PdK2H6 in Fm-3m by HSE => theoretical band gap 4.46 eV
MgTa2O6 in P42/mnm, C substituting for O (site 1 of 2), 1 in 24 by r2SCAN-L (remark: doubtful) => theoretical widest gap near the Fermi level 0.652 eV; vs measured: undoped MgTa2O6 (P42/mnm): band gap 4.28 eV (absorption edge in optical transmission)
Nb2Ta5C7 in R-3m by GGA-PBEsol => formation energy -0.67 eV per atom
(11-20) InVTiC surface in P6_3mc, 7.6 Å film by HSE => work function 3.55 eV
Al3GaLa3 in P-1 by r2SCAN+SOC (remark: doubtful: the cells may differ in a second way, such as a distortion that only some of them made, so their differences needn't come from the stated change) => density of states within about 0.4 eV of the Fermi level 0.601 states/eV per atom
ZnCuPt2Sc4, (11-20)-oriented film, about 9 Å thick ({110} on the underlying cubic axes), with Au for the outermost Cu by HSE => theoretical band gap 0.00 eV
SrRuPF in P4/nmm, (100) surface, 4.0 Å film by r²SCAN => mean distance to the nearest neighbour 2.318 Å, distance between the film's outermost nuclei 2.324 Å, shortest distance between two atoms 2.247 Å
NaCu2H2Se2O10 in C2/m, neutral O vacancy (site 2 of 4), 34-atom cell, from the pure elements by SevenNet-0+D3(BJ) (machine-learned potential) => formation energy 0.22 eV